With HSE06, we obtain for CuMg14MnO16 (P4/mmm) a calculated band gap of 0.0 eV. With r2SCAN, we obtain for NASICON-type PbTi4(PO4)6 a calculated band gap of 3.4 eV. With r2SCAN, we obtain for ordered Cs1.5Rb0.5CdGe (Pm) a calculated band gap of 0.4 eV. With r2SCAN, we obtain for YbAs (Fm-3m) a calculated band gap of 0.0 eV. In experiments on YbAs (Fm-3m), the band gap is 0 eV (a metal, no gap). Calculations on TlNpS2F (P2_1/m) with HSE06 yield a calculated band gap of 2.1 eV. With r2SCAN, we obtain for Rb2Cd2PoO6 (C2/m) a calculated band gap of 1.5 eV. Calculations on C9H6BrNO2 (P21/c) with HSE06 yield a calculated band gap of 3.9 eV. Calculations on CoFeBr6 (C2/m) with HSE06 yield a calculated band gap of 0.1 eV. Calculations on Tl2TmInBr6 (R3) with HSE06 (remark: 4f levels left out) yield a calculated band gap of 3.3 eV. Calculations on RbNp2F11 (Ibam) with HSE06 yield a calculated band gap of 3.7 eV. With HSE06, we obtain for Ba2CuMoO6 (C2/m) a calculated band gap of 3.3 eV. Calculations on C28H34 (P-1) with HSE06 yield a calculated band gap of 3.9 eV. Calculations on Hf7Ni3 (P6_3mc) with r2SCAN yield a calculated band gap of 0.0 eV. Calculations on VP2S6 (P1) with HSE06 yield a calculated band gap of 1.2 eV. Calculations on Li2Tl3InBr6 (C2/m) with HSE06 yield a calculated band gap of 2.3 eV. With r2SCAN, we obtain for SrTaNbIr2 (I-4m2) a calculated band gap of 0.0 eV. With r2SCAN, we obtain for Zr2Ru (P4/mmm) a calculated band gap of 0.0 eV. With HSE06, we obtain for Ag6TaF12 (R-3) a calculated band gap of 0.0 eV. Calculations on lanthanum(III) tungstate (C2/c) with GW (G₀W₀@r2SCAN) yield a calculated band gap of 6.0 eV. Calculations on Mn2Pd2PtAu2 (C2/m) with r2SCAN yield a calculated band gap of 0.0 eV. Calculations on Li2FeF4 (P2_1/c) with HSE06 yield a calculated band gap of 4.3 eV. With HSE06, we obtain for Ca3BiP (P2_1/m) a calculated band gap of 0.8 eV. Calculations on C4H18Cl4CoN8O4 (P2_1/c) with HSE06 yield a calculated band gap of 4.8 eV. With HSE06, we obtain for HfZr2Al4C6 (R-3m) a calculated band gap of 0.0 eV.